DFT results

DFT (PBEsol) gives the (597) facet of nickel disilicide (NiSi2) (fluorite structure, unreconstructed, vicinal to (111), terraces terminated by a complete Si-Ni-Si trilayer, third most stable edge termination in PBEsol at mid-range chemical potentials, lowest-coordinated atom 4-fold Ni, Si deficit of 1 per period relative to bulk plus terraces) (remark: not checked against measurements) a surface energy (chemical potentials midway between the pure elements' limits) of 1.44 J/m2.

LDA on r²SCAN+rVV10 geometries predicts that a free-standing (100) film of 7 cation layers cut from tetragonal (P42/nmc) Hf0.5Zr0.5O2 (indexed on a 3.6 × 3.6 × 5.2 Å cell, Hf and Zr in alternate planes, bare) (remark: not checked against measurements; it may have no barrier to the lower form; only metastable) has a surface energy (mean of both faces) of 1.85 J/m2.

r²SCAN+rVV10 predicts that an antipolar o-ZrO2 (100) film (Pbca, freestanding, 4 cation layers thick) (indices defined for lattice constants 10.1, 5.3, 5.1 Å, nothing adsorbed) (remark: not checked against measurements; it may have no barrier to the lower form; only metastable) has a surface energy (mean of both faces) of 2.11 J/m2, an energy relative to the bulk monoclinic (P21/c) phase of 901.4 meV per cation, an energy above the lowest structure found for this film of 135 meV per cation and a magnitude of the difference between its faces' vacuum levels of 0.00 eV.

LDA on rescaled PBEsol geometries predicts that the (312) surface of W (Im-3m) (unreconstructed, vicinal to (211)) (remark: not checked against measurements) has a surface energy of 3.94 J/m2. In the lab, W (Im-3m) shows a mean surface energy of 2.8 J/m² (solid-vapor surface).

r²SCAN+rVV10 on rescaled PBEsol geometries predicts that the (354) surface of Pt (Fm-3m) (unreconstructed, vicinal to (111)) (remark: not checked against measurements) has a surface energy of 2.18 J/m2. Measurements on Pt (Fm-3m) find a mean surface energy of 2.49 J/m² (by extrapolating the liquid's surface tension to 0 K).

r²SCAN+rVV10 predicts that the 4-cation-layer free-standing (001) slab of α-PbO2-structured GeO2 (Pbcn) (indices defined for lattice constants 4.3, 5.3, 4.8 Å, nothing adsorbed) (remark: not checked against measurements) has a surface energy (mean of both faces) of 1.72 J/m2 and an energy relative to the bulk rutile (P42/mnm) phase of 713.5 meV per cation.

HSE06 on r²SCAN+rVV10 geometries gives a substrate-free HfO2 film with a thickness of 8 cation layers, cut parallel to the (110) plane of the polar Pca21 crystal (polar c direction, ε_∥ = +3% (biaxial), both faces bare) (remark: not checked against measurements; it may have no barrier to the lower form; only metastable) a surface energy (mean of both faces, relative to the equally strained crystal) of 1.51 J/m2, an energy relative to the bulk monoclinic (P21/c) phase without strain of 600.2 meV per cation and a magnitude of the difference between its faces' vacuum levels of 0.00 eV.

r²SCAN+rVV10 gives a substrate-free film of 8 cation planes cut parallel to (100) from a halite-type AlN crystal (Fm-3m) (2×2 in-plane cell, uptake of 3 H2O per face per 32 Å²) (remark: this method missed its lab check; it may have no barrier to the lower form; only metastable) a surface energy (mean of both faces, relative to the crystal and free H2O at 0 K) of -1.19 J/m2 and an energy change from the bare film (per H2O taken up, negative if favorable) of -2.030 eV.

RPBE on rescaled PBEsol geometries gives the (3 3 -2) surface plane of moly disilicide (MoSi2) (C11b-type, unreconstructed (110) vicinal, second most stable edge termination (PBEsol, chemical potentials at midpoint), lowest-coordinated atom Si (CN = 5), stoichiometric step) (remark: not checked against measurements) a surface energy of 2.14 J/m2.

LDA on rescaled PBEsol geometries predicts that the (20-21) facet of cobalt metal (Co) (P63/mmc) (unreconstructed stepped surface, (10-10) terraces with closely spaced top two planes, PBEsol minimum-energy edge termination with 8-fold coordinated Co as its least coordinated atom) (remark: not checked against measurements) has a surface energy of 3.12 J/m2. In the lab, Co (Fm-3m) shows a mean surface energy of 2.282 J/m² (high temperature, near melting point).

one-shot HSE06 on r²SCAN+rVV10 orbitals and geometries predicts that a substrate-free film of 8 cation planes cut parallel to (100) from a halite-type GaN crystal (Fm-3m) (2×2 in-plane cell, uptake of 3 H2O per face per 36 Å²) (remark: the same calculation in r2SCAN+rVV10 missed its lab check; it may have no barrier to the lower form; only metastable) has a surface energy (mean of both faces, relative to the crystal and free H2O at 0 K) of -1.01 J/m2 and an energy change from the bare film (per H2O taken up, negative if favorable) of -1.507 eV.